Calculated properties

[PBE] Sr3SnSe in #156: electron effective mass m* = 0.17 m_e
[PBE+D3] ordered GaP0.8As0.2 in #82: hole conductivity effective mass (directional harmonic mean) = 0.173 m_e
[PET-OMat-S (machine-learned potential)] LiMg2 in #194, [0001] axis strained uniaxially by -1%: E(ε) − E(0) = 0.351 meV atom⁻¹, stress along the uniaxial loading direction (positive for tension) = -0.556 GPa
[r2SCAN+rVV10] monoclinic K2SnBr6, -1.5% isotropic strain within the (001) plane (remark: doubtful): hole conductivity effective mass (directional harmonic mean) = 3.374 m_e
[optB86b-vdW] Ir2TlSi2 in #164 (remark: doubtful: it includes the strain energy of another functional's geometry): enthalpy of formation = 0.05 eV/atom
[PBE] Mg3SSeTe in #44: G_Hill = 15.87 GPa, Young's modulus (Voigt–Reuss–Hill average) = 42.47 GPa, ν_VRH = 0.338, longitudinal wave velocity of the polycrystalline aggregate = 4.617 km s⁻¹, aggregate shear-wave velocity V_S = 2.285 km s⁻¹
[PBE] TaVO4 in #65, under 5 GPa pressure: theoretical energy band gap = 0.00 eV
[PBE] CaCuSe2 in #123: ρ = 4.643 g/cm^3, average nearest-neighbor distance ⟨d_NN⟩ = 2.608 Å, lattice parameter a = 4.866 Å, c lattice constant = 3.950 Å, mean bond length between the Se site and its 2 nearest neighbours = 2.433 Å
[PBE+D3(BJ)] hexagonal Sb2Te in P-3m1, +1% biaxial strain in the (0001) plane, other dimensions held (remark: doubtful): density of electronic states g(E) within roughly 0.2 eV on either side of the Fermi level = 0.074 states/eV per atom
[PBE+D3] InAlP2 in P-4m2: theoretical energy band gap = 1.55 eV [observed: Al0.5In0.5P (alloy, F-43m): smallest direct gap 2.61 eV (film, 6e+17 carriers per cm³, p-type cladding layer in laser structure, photoreflectance)]
[PBE] ScInGaN3 in #156, [1-100] axis strained uniaxially by +2.25%: lowest Γ-point phonon frequency excluding acoustic modes (imaginary reported as negative) = 87.22 cm⁻¹
[GFN1-xTB (tight binding)] diamond cubic Si in #227: atomic volume = 22.0 Å3/atom [observed: volume 20.02 Å³/atom (diffraction)]